{"compound": "Tl8Cd3Zn9Te16", "space_group": "P2, No. 3", "method": "DFT-r2SCAN", "E_f [eV/atom]": -0.46}
{"compound": "BaSrFeWO6", "space_group": "C2, No. 5", "method": "r²SCAN+U", "largest atom-resolved magnetic moment [μB]": 3.45, "magnetic polarization J [T]": 0.00, "ferromagnetic stabilization energy relative to the lowest competing magnetic order [meV per magnetic atom]": -9}
{"compound": "La3Ge6N11", "space_group": "P4bm", "method": "DFT-r2SCAN", "magnetic moment per atom [Bohr magnetons per atom]": 0.00}
{"compound": "In7As5S3", "space_group": "R3m", "method": "DFT-r2SCAN", "B0 [GPa]": 46}
{"compound": "Ti5Sb3 (11-22) surface", "space_group": "P6_3/mcm, No. 193", "method": "DFT-r2SCAN", "surface energy [J m-2]": 1.12}
{"compound": "chalcopyrite ZnGeN2", "method": "DFT-r2SCAN", "crystal density [g/cm^3]": 6.06, "formation energy with respect to competing phases [meV/atom]": 6, "atomization energy per atom [eV/atom]": 4.04}
{"compound": "Ta5Ga3C", "space_group": "P6_3/mcm, No. 193", "method": "DFT-r2SCAN", "B0 [GPa]": 211}
{"compound": "YCoC", "space_group": "P4_2/mmc, No. 131", "method": "DFT-r2SCAN", "B0 [GPa]": 135}
{"compound": "SrIr2CdBi2", "space_group": "P-4m2", "method": "DFT-r2SCAN", "magnetic moment per atom [Bohr magnetons per atom]": 0.00}
{"compound": "HfSnO4", "space_group": "Cmmm, No. 65", "system": "temperature: 300, grain: 20", "method": "Boltzmann equation in PET-MAD, on a structure that the potential relaxed and DFT didn't", "off-diagonal share of the lattice thermal conductivity at room temperature in an MLIP-based BTE calculation [%]": 0.68, "relative weight of the four-phonon channel in the scattering of phonons that carry heat, from MLIP-based Boltzmann transport at room temperature [%]": 3.7, "Λ at κ_cum/κL = 0.5 (MLP-based phonon BTE, 300 K) [nm]": 68.9, "κL along a at room temperature (MLIP, BTE) [W/(m·K)]": 24.69, "phononic thermal conductivity κph parallel to the crystallographic b axis at room temperature from the BTE with a machine learning potential (MLP) [W/(m·K)]": 26.63, "lattice contribution to the c-axis thermal conductivity at room temperature from Boltzmann transport theory with a machine learning potential (MLP) [W/(m·K)]": 44.71}
{"compound": "La2Al2TeSe5", "space_group": "Amm2, No. 38", "method": "r²SCAN+D4", "remark": "without LO-TO splitting", "highest phonon wavenumber at q = 0 (without LO–TO splitting) [cm-1]": 333}
{"compound": "HfTiO4", "space_group": "Pca2_1, No. 29", "method": "DFT-r2SCAN", "E_f [eV/atom]": -3.51, "lab value": "HfTiO4 (orthorhombic alpha-PbO2 type, disordered, Pbcn): formation enthalpy = -2034 kJ/mol (powder, 298 K, oxide-melt solution calorimetry with tabulated oxide enthalpies)"}
{"compound": "CsIn2Sb2", "space_group": "I4/mmm, No. 139", "method": "r²SCAN+rVV10", "magnetic moment per atom [Bohr magnetons per atom]": 0.00}
{"compound": "LaCu2AlTe4", "space_group": "I-42m, No. 121", "method": "HSE06+D3", "volume [Å3/atom]": 25.8}
{"compound": "ZnBe2Te3", "space_group": "Cmc21", "system": "temperature: 300", "method": "DFT-r2SCAN", "LTC in the direction of easiest heat flow at room temperature from the phonon Boltzmann equation at the r2SCAN level [W/(m·K)]": 19.43, "average LTC at room temperature excluding isotope scattering, from r2SCAN Boltzmann transport calculations [W/(m·K)]": 19.44, "four-phonon contribution to the total scattering rate of heat-carrying phonons at room temperature (BTE, r2SCAN) [%]": 6.9, "Λ at κ_cum/κL = 0.5 (r2SCAN phonon BTE, 300 K) [nm]": 203.1, "lattice thermal conductivity along the a axis at room temperature from the Boltzmann transport equation with r2SCAN [W/(m·K)]": 16.86, "κ_lat,b (300 K, BTE, r2SCAN) [W/(m·K)]": 17.62}
{"compound": "LiAgCo2O4", "space_group": "P6_3/mmc, No. 194", "method": "r²SCAN+U", "B0 [GPa]": 174}